Simulation summary

formula  symmetry  case  theory  volume [Å³/atom]  measured
Ru2O3  R-3c  -  SCAN+rVV10  10.4  -
RbO  Cmce  -  r2SCAN meta-GGA  22.0  -
LaRuGe  P4/nmm  -  r2SCAN meta-GGA  22.2  -
AlIn2Se2P2  C2/m  -  mBEEF  22.5  -
PdP2  C2/c  -0.8% axial strain in the [001] direction  r2SCAN meta-GGA  16.8  -
φ-AgIn2  I4/mcm  -1.5% biaxial strain in the (110) plane  TM  21.4  unstrained AgIn2 (I4/mcm): volume = 22.17 Å³/atom (diffraction)
InGa3BSb5  R3m  -  HSE03  28.0  -
Cd2Zn2STe3  Amm2  -  r2SCAN meta-GGA  29.3  -
HfMnAu4  P4/mmm  at 4 gigapascals  HSE12s  17.5  -
In2TaAlB8  P6/mmm  -  AM05  10.9  -
Ba2Cd2Cu4ZnHg  C222  -  HSE06 hybrid DFT  23.4  -
KNaIn2Si2  P4mm  -  PET-OMat-S (machine-learned potential)  27.8  -